DFT results

GGA-PBEsol predicts that PdPt5 (P-6m2) (remark: doubtful: it includes the strain energy of another functional's geometry) has a heat of formation of 0.07 eV/atom. AM05 gives SrHF (F-43m) ((001) plane strained biaxially by +1.5%, remaining dimensions unchanged) an E$_{strain}$ of 2.559 meV atom⁻¹ and a mean in-plane stress (negative in compression) of 1.725 GPa. DFT-LDA predicts that ordered NbW$_{0.5}$Mo$_{0.5}$ (P2/m) has a lowest zone-center optical phonon frequency (negative if imaginary) of 153.2 cm-1. HSE06@PBE gives KLiTa2O6 (Pmm2) a calculated band gap E$_{g}$ of 4.01 eV. rev-vdW-DF2 gives N2OBr (R-3m) a DOS within ~0.2 eV of E$_{F}$ of 0.537 states/eV per atom. HSE predicts that ordered Hf$_{0.25}$Ti$_{0.75}$O$_{2}$ (Cmmm) (+1.5% biaxial strain parallel to (010)) has a calculated band gap E$_{g}$ of 3.36 eV. MACE-MPA-0 (machine-learned potential) predicts that Co$_{3}$Fe (Pm-3m) has a VRH shear modulus G of 47.12 GPa, a Young's modulus E in the Hill approximation of 127.7 GPa, an elastic tensor component C$_{11}$ of 164.2 GPa, an elastic tensor component C$_{12}$ of 137.6 GPa, an elastic tensor component C$_{44}$ of 101.8 GPa and a polycrystalline Poisson's ratio ν (Hill average) of 0.355. PET-OMat-S (machine-learned potential) gives ordered Sn$_{0.25}$Ge$_{0.625}$Si$_{0.125}$ (P3m1) a volume of 26.5 Å³/atom. WC gives CuAlC$_{2}$O$_{6}$ (R-3) (+1.5% biaxial strain parallel to (0001)) a volume of 9.1 Å³/atom. PET-MAD-S 1.6 (machine-learned potential) predicts that Si (C2/m) (+1.2% uniaxial strain parallel to [100]) has a volume of 21.2 Å³/atom. When unstrained Si (Fd-3m) is measured, the volume is 20.02 Å³/atom (300 K, diffraction). GGA-PBEsol predicts that α-cristobalite-like CO2 (P41212) (-2.4% biaxial strain in the (001) plane) (remark: without LO-TO splitting) has a highest Γ-point phonon frequency of 1251 cm-1. In the lab, CO2 (alpha-CO2 (cubic), Pa-3) shows a highest zone-centre phonon of 2344 cm⁻¹ (film, 65 K, infrared transmission spectroscopy). GGA-PBEsol gives PdCd$_{3}$ (Pm-3m) a lowest zone-center optical phonon frequency (negative if imaginary) of 97.32 cm-1.